Computed values

When lead difluoride (No. 225) is calculated with HSE06, the stiffness matrix element C33 is 110 GPa, the stiffness matrix element C44 is 22.7 GPa and the stiffness matrix element C66 is 22.7 GPa. Experiment gives it a C44 of 24.54 GPa (cubic, single crystal, 300 K).

When alpha-trimagnesium dibismuthide (No. 164) is calculated with SCAN, the modulus of elasticity in shear (isotropic) is 16.8 GPa, the isotropic Young's modulus is 44.3 GPa, the isotropic transverse contraction ratio is 0.320, the stiffness matrix element C11 is 68.0 GPa, the stiffness matrix element C12 is 35.4 GPa and the stiffness matrix element C13 is 22.0 GPa. Experimentally, it has a shear modulus of 13.4 GPa (resonant ultrasound spectroscopy) and a Young's modulus of 36 GPa (by resonant ultrasound spectroscopy).

When BaSnS2 (P21/c) is calculated with HSE06, the heat of formation is -1.42 eV/atom.

We ran optB88-vdW on 1T-nickel ditelluride and found that its volume is 23.4 A^3/atom. When it is measured, the volume is 22.94 Å³/atom (diffraction).

When cubic Mo4GaS8 (r2SCAN-optimized structure) is calculated with HSE06, the calculated band gap E_g is 0.84 eV.

We ran GGA-PBEsol on AlB2-type zirconium boride and found that its volume is 10.1 A^3/atom. Measurements on it find a volume of 10.18 Å³/atom (diffraction).

We ran vdW-DF-cx on Zn2EuP2 (No. 164) and found that its longitudinal velocity of sound is 4.69 km s⁻¹, its transverse elastic wave velocity is 2.69 km s⁻¹ and its Debye characteristic temperature is 330 K.

When fluorite cerium(IV) oxide is calculated with HSE06, the stiffness matrix element C33 is 402 GPa, the stiffness matrix element C44 is 55.7 GPa and the stiffness matrix element C66 is 55.7 GPa. In the lab, CeO2 (Fm-3m) shows a C44 of 60 GPa (fluorite, single crystal, 298 K).

We ran revPBE+D3 on Ga5Ba4LiSe12 (No. 114) and found that its calculated band gap E_g is 1.99 eV.

We ran r²SCAN0 on α-tricadmium diarsenide (No. 142) and found that its lattice constant a is 12.744 Å and its cell length c is 25.279 Å. As measured, it has a = 12.67, c = 25.48 Å (α, body-centered tetragonal, single crystal, X-ray Weissenberg photographs).

When zinc chromite (No. 227) is calculated with HSEsol, the lattice constant a is 8.245 Å. Experimentally, it has a = 8.3 Å (spinel).

We ran r²SCAN0 on triclinic ruthenium tetraphosphide (r2SCAN-optimized structure) and found that its calculated band gap E_g is 2.75 eV. As measured, it has a band gap of 0.64 eV (h, triclinic, powder, 400 to 550 K, thermal gap, twice the resistivity activation energy, resistivity vs temperature).

When α-magnesium dihydride (r2SCAN-optimized structure) is calculated with diffusion Monte Carlo, the energy required to separate the solid into free neutral atoms is 2.35 eV/atom. When it is measured, the cohesive energy is 2.27 eV per atom.

We ran r²SCAN0 on MgCu2-type Pt2Ce (remark: in its own antiferromagnetic order) and found that its net magnetic moment μ is 0.00 Bohr magnetons per atom.

When Cd2SrSb2 (No. 164) is calculated with HSE06, corrected for spin-orbit coupling, the calculated band gap E_g is 0.35 eV.

When β-LiAl (Fd-3m) is calculated with GGA-PBE, the volume is 16.0 A^3/atom.